Simulation summary

Compound & Symmetry & System & Theory & Remark & Result & experimental value \\
\hline
orthorhombic K$_2$NaSbS$_2$Se$_2$ & Fmm2 & - & DFT-PBEsol & - & mean electronic relative permittivity 4.886; long-wavelength refractive index (mean over directions) 2.211 & - \\
rhombohedral CaIn$_2$PbI$_6$ & R3 & - & AK13 & - & mean electronic relative permittivity 4.107; long-wavelength refractive index (mean over directions) 2.027 & - \\
AgGaC4P2N2 & Cmm2 & - & AM05 & - & mean electronic relative permittivity 2.832; long-wavelength refractive index (mean over directions) 1.683 & - \\
In2P2S2Te5Se & P1 & -0.5% uniaxial strain along [010] & DFT-PBEsol & doubtful & mean electronic relative permittivity 12.22; long-wavelength refractive index (mean over directions) 3.496 & - \\
triclinic OsSi$_4$Sb$_4$ & P1 & - & DFT-PBEsol & doubtful & mean electronic relative permittivity 21.03; long-wavelength refractive index (mean over directions) 4.586 & - \\
Cs2SeF2Br2Cl2 & Fmmm & - & DFT-PBEsol & - & mean electronic relative permittivity 3.374; long-wavelength refractive index (mean over directions) 1.837 & - \\
Ag2Cu2TiTe4 & I-42m & - & DFT-PBEsol & doubtful & mean electronic relative permittivity 11.70; long-wavelength refractive index (mean over directions) 3.420 & - \\
rhombohedral PbB$_2$ZrS$_6$ & R-3 & - & DFT-PBEsol & doubtful & mean electronic relative permittivity 9.573; long-wavelength refractive index (mean over directions) 3.094 & - \\
monoclinic InAlS$_2$ & C2/c & in the InAlSe$_2$ lattice & DFT-PBEsol & doubtful & mean electronic relative permittivity 7.947; long-wavelength refractive index (mean over directions) 2.819 & - \\
orthorhombic Rb$_3$KCu$_4$O$_4$ & Imm2 & - & DFT-PBEsol & doubtful & mean electronic relative permittivity 3.904; long-wavelength refractive index (mean over directions) 1.976 & - \\
chalcopyrite MgSiP$_2$ & - & [100], [001] shear strain component = +0.75% & r²SCAN+D4 & - & mean electronic relative permittivity 7.715; long-wavelength refractive index (mean over directions) 2.778 & unstrained MgSiP2 (I-42d): electronic permittivity 7.622 (single crystal, along c, ellipsometry) \\
trigonal Sr$_3$As$_2$ & P-3m1 & - & DFT-PBEsol & doubtful & mean electronic relative permittivity 8.896; long-wavelength refractive index (mean over directions) 2.982 & - \\
rhombohedral Mg$_2$Zn$_3$SeTe$_4$ & R3m & - & DFT-PBEsol & doubtful & mean electronic relative permittivity 7.421; mean lattice thermal conductivity at 300 K 9.043 W/(m K); lattice thermal conductivity across the c axis at 300 K 10.51 W/(m K); lattice thermal conductivity along the c axis at 300 K 6.106 W/(m K); mean lattice thermal conductivity at 300 K with a single isotope of each element 9.333 W/(m K); long-wavelength refractive index (mean over directions) 2.724 & - \\
monoclinic Cs$_2$Au$_2$Te$_5$Se & C2 & - & DFT (r2SCAN) & doubtful & mean electronic relative permittivity 8.557; long-wavelength refractive index (mean over directions) 2.925 & - \\
rhombohedral Li$_2$MgZnH$_6$ & R3 & at p = 12 GPa & r²SCAN+D4 & - & mean electronic relative permittivity 4.579; long-wavelength refractive index (mean over directions) 2.140; birefringence (extraordinary less ordinary index) 0.027 & - \\
MgCdZn2O4 & P-42m & - & DFT-PBEsol & doubtful & mean electronic relative permittivity 5.044; mean lattice thermal conductivity at 300 K 15.07 W/(m K); lattice thermal conductivity across the c axis at 300 K 15.63 W/(m K); lattice thermal conductivity along the c axis at 300 K 13.93 W/(m K); mean lattice thermal conductivity at 300 K with a single isotope of each element 15.96 W/(m K); long-wavelength refractive index (mean over directions) 2.246 & - \\
monoclinic Ca$_3$PBrI$_2$ & Pm & in the Cd$_3$PBrI$_2$ lattice & DFT-PBEsol & - & mean electronic relative permittivity 4.344; long-wavelength refractive index (mean over directions) 2.084 & - \\
monoclinic Pb$_3$S$_2$I$_2$ & C2/m & - & DFT-PBEsol & doubtful & mean electronic relative permittivity 9.179; long-wavelength refractive index (mean over directions) 3.030 & - \\
Mg2SnSiN4 & I-42m & at 2 GPa & AM05 & - & mean electronic relative permittivity 5.231; long-wavelength refractive index (mean over directions) 2.287; birefringence (extraordinary less ordinary index) -0.181 & - \\
orthorhombic GaAl$_3$P$_3$N & Pmm2 & - & DFT (r2SCAN) & doubtful & mean electronic relative permittivity 7.920; long-wavelength refractive index (mean over directions) 2.814 & - \\
triclinic GaAlSTeSe & P1 & - & DFT-PBEsol & - & mean electronic relative permittivity 7.413; long-wavelength refractive index (mean over directions) 2.723 & - \\
Cd2Zn2S3Se & Pmm2 & - & DFT-PBEsol & doubtful & mean electronic relative permittivity 6.652; long-wavelength refractive index (mean over directions) 2.579 & - \\
monoclinic Ba$_3$Sr$_5$Si$_{16}$ & Pm & - & DFT (r2SCAN) & doubtful & mean electronic relative permittivity 11.15; long-wavelength refractive index (mean over directions) 3.339 & - \\
monoclinic Ba$_2$SnS$_4$ & P2$_1$/m & - & DFT-PBEsol & - & mean electronic relative permittivity 5.322; long-wavelength refractive index (mean over directions) 2.307 & - \\